a hybrid's calculation of manganese's light (HSE06 ΔSCF on r2SCAN+U's structure, scaled to measurement) run on Cs4Zn3F10 in No. 64 finished: Mn²⁺ emission energy = 2.09 eV